DFT results

Formula, Space group, Case, Method, Result, expt.
In2ClI, Amm2, "+3.6% biaxial strain in the (001) plane, other dimensions held", LDA (VWN), reciprocal of the direction-averaged inverse hole effective mass 0.383 m_e, -
LiC, F-43m, -, DFT-PBEsol, volume 12.8 Å^3/atom, LiC (Immm): volume = 11.99 Å³/atom (diffraction)
InGaNAs, P3m1, -, WC, electronic DOS g(EF) 0.344 states/eV per atom; ⟨vF⟩ 4.450 10⁵ m/s, -
Cs2CdPbBr6, P4/mmm, -, GLLB-SC, calculated minimum direct band gap 2.891 eV, -
ZnSnS3, P3m1, started as Cm, PBE+D3(BJ), calculated bandgap 0.33 eV, -
GaAl3O6, Cm, "+2.4% shear, axes [100] and [010]", DFT-PBEsol, ⟨dNN⟩ 1.817 Å; distance from aluminum to the closest atom in its first coordination shell 1.776 Å; distance from aluminum to the furthest atom in its first coordination sphere 2.028 Å, -
NbTaCSi, R3m, -, DFT-PBEsol, electronic DOS in a window of about ±0.2 eV centered on the Fermi energy 0.664 states/eV per atom; ⟨vF⟩ 5.074 10⁵ m/s, -
PtCuSn2, P-3m1, -, PET-OMat-S (machine-learned potential), volume 20.1 Å^3/atom, -
ZrWSn2S8, C2/m, -, DFT-r2SCAN, electronic DOS in a window of about ±0.4 eV centered on the Fermi energy 0.357 states/eV per atom, -
cubic SrHfO3, Pm-3m, at 3 GPa, GW (G0W0@PBE), calculated minimum direct band gap 5.879 eV, "SrHfO3 (Pnma): band gap = 6.1 eV (film, spectroscopic ellipsometry)"
CdZn2S2Se, Imm2, -, DFT-PBEsol, volume 22.0 Å^3/atom, -
Hf3Ag3Sn2, P4mm, -, PET-OMat-S (machine-learned potential), lowest zone-centre optic mode frequency (negative when imaginary) 67.04 cm-1, -